r2SCAN+rVV10 run on Se2Ta3 (space group P-3m1) finished: calculated density = 11.48 g/cm^3, formation energy with respect to competing phases = 171 meV atom⁻¹, atomisation energy per atom = 6.54 eV/atom, DOS at the Fermi level = 0.52 per eV per atom
HSE run on AgF6Rb2Sc (space group Fm-3m) finished: calculated smallest valence-to-conduction band separation at the same k-point = 5.48 eV
r2SCAN+U+rVV10 run on CrF2 (space group P2_1/c) finished: formation energy = -2.68 eV/atom [lab value: formation enthalpy = -181 kcal/mol, or -2.616 eV/atom (single crystal, 298 K)]
PBEsol, at 300 K with vibrations run on AsBeNa (space group P4/nmm) finished: mean atomic volume at T = 300 K from the PBEsol functional with lattice vibrations = 17.45 Å3/atom [lab value: AsBeNa (P63/mmc): volume = 18.85 Å³/atom (diffraction)]
r²SCAN run on TaWRe (space group P4mm) finished: shear modulus = 153 GPa, Young's modulus = 392 GPa
r²SCAN run on Co3Ga2Al (space group P4/mmm) finished: calculated density = 8.21 g/cm^3, formation energy with respect to competing phases = 3 meV atom⁻¹, atomisation energy per atom = 4.21 eV/atom, DOS at the Fermi level = 0.23 per eV per atom
r²SCAN run on IrTeBr (space group P-3m1) finished: calculated density = 8.23 g/cm^3, formation energy with respect to competing phases = 19 meV atom⁻¹, atomisation energy per atom = 3.91 eV/atom
G0W0 with the Wannier-Mott model (from r2SCAN) run on Ag2PdCl5 (space group P-1) (remark: with the Wannier-Mott model standing in for that equation) finished: calculated G0W0+BSE optical gap = 0.39 eV